Computed values

compound, symmetry, system, method, remark, result, experimental value
monoclinic Cd₅BeS₃Te₃, "Cm, no. 8", -, DFT (r2SCAN), -, "calculated direct gap Eg,dir 1.224 eV", -
monoclinic Ba₂Bi₂O₅, "P2₁/c, no. 14", -, SCAN, -, electron band mass 0.59 mₑ, -
triclinic InPd₄BiSb₂, "P1, no. 1", -, DFT-LDA, -, average DOS within approximately ±0.4 eV of the Fermi level 0.448 states/eV per atom, -
hexagonal InGeP, "P6₃mc, no. 186", ε_biax = -1.5% in the (112̄0) plane, DFT-LDA, -, calculated band gap 0.00 eV, -
tetragonal GdNiO₂, "P4/mmm, no. 123", -, hybrid DFT (HSE06), -, total magnetic moment per atom 1.99 μB per atom, -
Nb2CoTa5, Imm2, -, DFT (r2SCAN), -, calculated band gap 0.00 eV, -
TiRhAgAl, I-4m2, -, vdW-DF-cx, -, average DOS within approximately ±0.2 eV of the Fermi level 0.842 states/eV per atom; mean magnitude of the group velocity on the Fermi surface 2.515 10⁵ m/s, -
orthorhombic Cs₄Ag₂AsBi, "Amm2, no. 38", -, DFT (PBEsol), -, mh* (harmonic average over directions) 1.093 mₑ, -
orthorhombic Re₅Fe, "Cmmm, no. 65", -, DFT (r2SCAN), -, calculated density 19.20 g/cm3; mean distance to the closest neighbouring atom 2.697 Å; c-axis length 3.865 Å; mean distance d_avg of the 12 nearest atoms from the Re site 2.722 Å, -
cubic IrAl₂, "Fm3̄m, no. 225", "+2% strain along the [111] axis, no transverse cell relaxation", DFT (r2SCAN), -, average DOS within approximately ±0.2 eV of the Fermi level 0.404 states/eV per atom; mean magnitude of the group velocity on the Fermi surface 8.819 10⁵ m/s; ΔE vs. the undeformed cell 4.493 meV/atom; applied uniaxial stress (σ > 0 for tension) 4.274 GPa, -
orthorhombic LaSc₃S₆, "Imm2, no. 44", -, SCAN, -, electron band mass 0.71 mₑ, -
cubic Ba₂NiWO₆, "Fm3̄m, no. 225", -, DFT (PBEsol), -, Voigt–Reuss–Hill shear modulus 74.91 GPa; VRH-averaged elastic modulus E 192.3 GPa; stiffness matrix element C11 229.5 GPa; stiffness matrix element C12 107.7 GPa; stiffness matrix element C44 86.03 GPa; maximum atom-resolved spin moment 1.580 Bohr magnetons, "ordered moment = 2.3 μB (perovskite, for Ni, neutron diffraction)"
rhombohedral BaPd₄O₈, "R3̄m, no. 166", -, hybrid DFT (HSE06), "doubtful: a missing or small moment may come from starting with too little spin, or none", calculated band gap 0.00 eV, -
trigonal Gd₂Pd₆In, "P3̄m1, no. 164", -1.5% uniaxial deformation along [0001], DFT (PBEsol), -, unit-cell edge length a 5.693 Å; c-axis length 5.913 Å; calculated density 10.68 g/cm3; mean distance to the closest neighbouring atom 2.665 Å; d_min(Gd–first shell) 2.956 Å; largest Gd–ligand distance in the first coordination shell 3.472 Å, -
L12 PuAl₃, -, -, HISS, not the ground state, calculated band gap 0.00 eV, -
orthorhombic MgIrRuMnC, "Pmmm, no. 47", -, MACE-MPA-0 (machine-learned potential), not the ground state, formation energy -0.11 eV per atom, -
rhombohedral ScBi₂Se₄, "R3̄m, no. 166", -, r²SCAN+rVV10, -, unit-cell edge length a 3.894 Å; c-axis length 42.24 Å; calculated density 6.994 g/cm3; mean distance to the closest neighbouring atom 2.782 Å, -
orthorhombic TlTaF₈, "Amm2, no. 38", -, WC, -, electron band mass 0.43 mₑ, -
trigonal Re₂SnS₆, "P3m1, no. 156", -, DFT (r2SCAN), -, average DOS within approximately ±0.2 eV of the Fermi level 0.419 states/eV per atom, -
wurtzite ZnO, -, -, DFT (PBEsol), without LO-TO splitting, highest-frequency Γ mode without LO–TO splitting 531 cm⁻¹, "highest zone-centre phonon = 551.7 cm⁻¹ (single crystal, 10 K, inelastic neutron scattering)"
cubic AgSnBi, "P4̄3m, no. 215", -, hybrid DFT (HSE06), doubtful: it includes the strain energy of another functional's geometry, formation energy 0.11 eV per atom, -
CsRb2Au3Sb2, R-3m, on the lattice of CsK2Au3Sb2, DFT (r2SCAN), -, optical absorption threshold at 10 per micron 1.902 eV; optical reflectivity at a wavelength of 589 nm 40.84 %; n(589 nm) 4.256; extinction coefficient κ (λ = 589 nm) 1.073; n(193 nm) 1.298; extinction coefficient κ (λ = 193 nm) 1.286, -
rhombohedral SrRhBr₆, "R3̄m, no. 166", -, BEEF-vdW, -, total magnetic moment per atom 0.12 μB per atom, -
trigonal RuCu₂, "P3̄m1, no. 164", -, LAK, -, formation energy 0.19 eV per atom, -
tetragonal CrRuFe₂, "P4/mmm, no. 123", -, DFT (PBEsol), doubtful, V/N 11.4 Å3/atom, -
MgZnC, P42/mmc, -, DFT-LDA, -, median optical transition energy E_med 3.572 eV, -
CuH3NBr, P21, -, DFT (r2SCAN), -, "calculated direct gap Eg,dir 1.716 eV", -
La2RhGa4Ge2, I4/mmm, -, MACE-MPA-0 (machine-learned potential), -, V/N 21.8 Å3/atom, -
rhombohedral LiLaTe₂, "R3̄m, no. 166", -, AM05, -, formation energy -1.35 eV per atom, -
trigonal PdAu₃Sn₆, "P3m1, no. 156", -, r²SCAN+rVV10, "doubtful: the average over energy may be far from the value at the Fermi level itself, and can even change the other way", average DOS within approximately ±0.2 eV of the Fermi level 0.390 states/eV per atom, -
tetragonal HfIrGa₅, "P4/mmm, no. 123", -, MS-PBEl, doubtful: it includes the strain energy of another functional's geometry, formation energy -0.45 eV per atom, -
hexagonal ZrTaSi, "P6̄2m, no. 189", -, SevenNet-l3i5 (machine-learned potential), -, softest optical mode frequency at q = 0 (negative if unstable) 85.34 cm⁻¹, -